Simulation summary

## HfLiZr2 [Pmm2]
DFT (PBEsol) results
density of electronic states g(E) within roughly 0.2 eV on either side of the Fermi level: 1.220 states/eV per atom

## Cl2Cu [P21/c]
r2SCAN meta-GGA results
density of electronic states g(E) within roughly 0.2 eV on either side of the Fermi level: 0.713 states/eV per atom

## MnTe [P63/mmc], +2% biaxial strain in the (11-20) plane
DFT (PBEsol) results
remark: doubtful
density of electronic states g(E) within roughly 0.2 eV on either side of the Fermi level: 0.330 states/eV per atom

## alpha-Ti [P63/mmc]
WC results
density of electronic states g(E) within roughly 0.2 eV on either side of the Fermi level: 1.063 states/eV per atom
average vF: 2.763 10⁵ m/s

## fcc Co, ε_biax = +1% in the (110) plane
DFT (PBEsol) results
density of electronic states g(E) within roughly 0.2 eV on either side of the Fermi level: 1.181 states/eV per atom
average vF: 3.726 10⁵ m/s
degree of spin polarisation around EF: -73.55 %
highest spin magnetic moment among all atomic sites: 1.751 Bohr magnetons
observed: Co (cubic close-packed (fcc), nanocrystalline, Fm-3m): ordered moment = 1.8 μB (film, 21.6 nm, for Co, 300 K, SQUID magnetometry)

## TaC [P-62m], on the lattice of TaN
r2SCAN meta-GGA results
density of electronic states g(E) within roughly 0.2 eV on either side of the Fermi level: 0.588 states/eV per atom

## As4Li4SiSn [Amm2], fixed Li4SnSiP4 cell
DFT (PBEsol) results
density of electronic states g(E) within roughly 0.2 eV on either side of the Fermi level: 0.215 states/eV per atom

## HfMoS4 [P-6m2]
r2SCAN meta-GGA results
density of electronic states g(E) within roughly 0.2 eV on either side of the Fermi level: 0.192 states/eV per atom

## Ge2PbSn [R3m]
RPBE results
density of electronic states g(E) within roughly 0.2 eV on either side of the Fermi level: 0.141 states/eV per atom

## B6La [Pm-3m], external pressure of 6 GPa
rSCAN results
density of electronic states g(E) within roughly 0.2 eV on either side of the Fermi level: 0.119 states/eV per atom

## V [Im-3m]
DFT-LDA results
density of electronic states g(E) within roughly 0.2 eV on either side of the Fermi level: 1.654 states/eV per atom
average vF: 4.257 10⁵ m/s
GH: 26.53 GPa
E_Hill: 76.33 GPa
elastic constant C11: 315.3 GPa
elastic constant C12: 153.1 GPa
observed: shear modulus = 46.9 GPa (293 K), Young's modulus = 127.6 GPa (isotropic mean value), C11 = 229 GPa (bcc), C12 = 118.7 GPa (cubic, single crystal, 300 K)

## SnCdGe2P4 [Cm]
DFT (PBEsol) results
density of electronic states g(E) within roughly 0.2 eV on either side of the Fermi level: 0.374 states/eV per atom

## Co6TaTi [P4/mmm], ε_biax = +3% in the (100) plane
WC results
density of electronic states g(E) within roughly 0.2 eV on either side of the Fermi level: 1.135 states/eV per atom
degree of spin polarisation around EF: -64.84 %
highest spin magnetic moment among all atomic sites: 1.085 Bohr magnetons

## CsCl-type MnNi, uniaxially strained by -4.5% along [111], zero transverse strain
revPBE results
density of electronic states g(E) within roughly 0.2 eV on either side of the Fermi level: 0.745 states/eV per atom
average vF: 3.494 10⁵ m/s
degree of spin polarisation around EF: -60.07 %
highest spin magnetic moment among all atomic sites: 3.517 Bohr magnetons
E_strain: 25.16 meV per atom
uniaxial stress (+ tensile, − compressive): -14.71 GPa

## Ni [Im-3m]
DFT-LDA results
density of electronic states g(E) within roughly 0.2 eV on either side of the Fermi level: 1.666 states/eV per atom
average vF: 2.632 10⁵ m/s
degree of spin polarisation around EF: -66.59 %
highest spin magnetic moment among all atomic sites: 0.555 Bohr magnetons
ΔE vs. FCC: 110.5 meV per atom
observed: Ni (Fm-3m): ordered moment = 0.6 μB (for Ni, reduced to saturation at 0 K)

## Cd2MgO4Sn [P3m1]
DFT-LDA results
density of electronic states g(E) within roughly 0.2 eV on either side of the Fermi level: 0.084 states/eV per atom

## FeMnTe2 [P-3m1]
DFT-LDA results
remark: doubtful
density of electronic states g(E) within roughly 0.2 eV on either side of the Fermi level: 0.633 states/eV per atom
degree of spin polarisation around EF: 3.00 %

## GeSe2Sn2Te4, 2D slab
rSCAN results
density of electronic states g(E) within roughly 0.2 eV on either side of the Fermi level: 0.334 states/eV per atom

## ReS3TeZr [P3m1], +2.4% biaxial strain parallel to (0001), zero out-of-plane strain
PBE+D3(BJ) results
density of electronic states g(E) within roughly 0.2 eV on either side of the Fermi level: 0.723 states/eV per atom
E_strain: 9.292 meV per atom
average in-plane normal stress (+ tensile, − compressive): 3.501 GPa

## AgNi2Sn [F-43m]
SCAN results
density of electronic states g(E) within roughly 0.2 eV on either side of the Fermi level: 0.568 states/eV per atom
average vF: 6.216 10⁵ m/s

## HfMoN2 [P-6m2], ε_biax = -0.8% in the (10-10) plane
DFT (PBEsol) results
density of electronic states g(E) within roughly 0.2 eV on either side of the Fermi level: 0.289 states/eV per atom
average vF: 2.389 10⁵ m/s
E_strain: 2.954 meV per atom
average in-plane normal stress (+ tensile, − compressive): -5.489 GPa

## Br6Cu2LiRb [I-4m2], external pressure of 1.5 GPa
r2SCAN meta-GGA results
density of electronic states g(E) within roughly 0.2 eV on either side of the Fermi level: 0.203 states/eV per atom

## Hf3N4Zr [Cmmm]
r2SCAN meta-GGA results
density of electronic states g(E) within roughly 0.2 eV on either side of the Fermi level: 0.314 states/eV per atom

## PdPtZn2 [P4/mmm]
DFT (PBE) results
density of electronic states g(E) within roughly 0.2 eV on either side of the Fermi level: 0.318 states/eV per atom
average vF: 7.974 10⁵ m/s